Calculated properties

crystal & symmetry & case & method & remark & result & measured \\
\hline
orthorhombic MgCdZn2O4 & #38 & +1.6% axial strain along [010] at fixed cross-section & PET-OMat-S (machine-learned potential) & without LO-TO splitting & top optical phonon 549 cm⁻¹ & - \\
trigonal Pb2SiGe3 & #156 & - & DFT (PBE) & - & density of states within about 0.4 eV of the Fermi level 0.323 states/eV per atom & - \\
trigonal BiTaS2Se2 & #156 & - & AM05 & - & density of states within about 0.2 eV of the Fermi level 0.700 states/eV per atom & - \\
Cs4HgP2 & R-3m & - & rev-vdW-DF2 & - & volume 45.2 Å³ per atom & - \\
rhombohedral CsLiBi2O6 & #146 & - & MACE-MPA-0 (machine-learned potential) & - & energy of formation -1.16 eV per atom & - \\
spinel copper cobalt sulfide & - & pressurized to 10 GPa & DFT (PBEsol) & - & volume 13.6 Å³ per atom & CuCo2S4 (Fd-3m) at ambient pressure: volume 15.14 Å³/atom (diffraction) \\
trigonal InGaAsSb & #156 & - & r2SCAN meta-GGA & - & density of states within about 0.2 eV of the Fermi level 0.090 states/eV per atom & - \\
rhombohedral Ga4Se3S & #160 & - & PET-OMat-S+D3(BJ) (machine-learned potential) & - & bulk modulus 32 GPa & - \\
tetragonal zinc oxide & #136 & - & vdW-DF2 & - & lowest optical phonon at the zone centre (negative if imaginary) 51.77 cm⁻¹ & - \\
cubic iron palladium & #221 & - & r2SCAN meta-GGA & not the ground state & net moment 1.78 μB per atom & Fe0.5Pd0.5 (alloy, Fm-3m): saturation moment per atom 1.586 μB \\
monoclinic LiAgCuSe2 & #12 & - & SevenNet-0 (machine-learned potential) & - & shear modulus (Hill average) 14.64 GPa; Young's modulus (Hill average) 39.61 GPa & - \\
hexagonal MnNBr & #187 & same cell size and shape as ReNBr & DFT-LDA & - & net moment 0.56 μB per atom & - \\
Nb2Se2STe & - & sheet & PW91 & - & density of states within about 0.2 eV of the Fermi level 0.840 states/eV per atom & - \\
tetragonal cupric oxide & #131 & - & BLYP & - & density of states within about 0.2 eV of the Fermi level 0.549 states/eV per atom; mean Fermi velocity 2.985 10⁵ m/s & - \\
tetragonal Ta4Ni4Si7 & #139 & - & DFT (PBE) & - & largest spin moment on one atom 0.000 μB & - \\
rhombohedral Cr4S3Se3 & #146 & +1.6% axial strain along [0001] at fixed cross-section & SevenNet-l3i5 (machine-learned potential) & - & energy relative to the unstrained cell 1.027 meV/atom; uniaxial stress, positive in tension 1.125 GPa & - \\
WTaS3Se & Cm & - & DFT-LDA & doubtful: it includes the strain energy of another functional's geometry & energy of formation -1.14 eV per atom & - \\
MgZn3O4 & P-4m2 & +4.5% uniaxial strain along [110], other dimensions held & DFT (PBEsol) & without LO-TO splitting & top optical phonon 555 cm⁻¹ & - \\
monoclinic Cd5Se4Te & #12 & - & DFT (PBEsol) & - & energy of formation -0.42 eV per atom & - \\
orthorhombic Pb3C2Ge & #44 & - & PBE+D3 & - & lowest optical phonon at the zone centre (negative if imaginary) 43.58 cm⁻¹ & - \\
PtPdMn2 & C2/m & - & DFT (PBEsol) & not the ground state & calculated band gap 0.00 eV & - \\
PtPdNiSi6 & Imm2 & - & r2SCAN+rVV10 & doubtful: it includes the strain energy of another functional's geometry & energy of formation -0.30 eV per atom & - \\
tetragonal BaSrHf2O6 & #123 & (001) plane strained biaxially by +1.6% & MACE-MPA-0 (machine-learned potential) & - & volume 14.9 Å³ per atom & - \\
cubic arsenic trioxide & - & - & GLLB-SC & doubtful & hole mass (harmonic mean over directions) 3.695 m_e & - \\